{"compound": "ordered W0.5Mo0.5O2", "space_group": "Cm, no. 8", "system": "at p = 1 GPa", "method": "PBEsol", "calculated energy band gap [eV]": 0.8}
{"compound": "Ga3SbAs2", "space_group": "Imm2, no. 44", "method": "PBEsol", "remark": "doubtful: the gap is so narrow that the bands may be crossed or inverted", "calculated energy band gap [eV]": 0.0}
{"compound": "ordered Zn0.5Hg0.5S0.5Se0.5", "space_group": "R3m, no. 160", "method": "HSE06@PBE", "calculated energy band gap [eV]": 1.2}
{"compound": "RhCu5Al2", "space_group": "R-3m, no. 166", "method": "r²SCAN", "calculated energy band gap [eV]": 0.0}
{"compound": "WSSe", "space_group": "Pm", "system": "-2.4% biaxial strain in the (001) plane", "method": "PBEsol", "calculated energy band gap [eV]": 0.9, "expt.": "WSSe (P3m1): optical gap 1.9 eV (film, 1 layer, 0 K, photoluminescence)"}
{"compound": "Rb6Cl5Br", "space_group": "Cmmm, no. 65", "method": "revPBE", "calculated energy band gap [eV]": 4.9}
{"compound": "TaSi5C2Ge4", "space_group": "Pm", "method": "LAK", "calculated energy band gap [eV]": 0.0}
{"compound": "Sc5Sn3", "space_group": "P6_3/mcm, no. 193", "system": "cell parameters taken from Ti5Sn3", "method": "PBEsol", "calculated energy band gap [eV]": 0.0}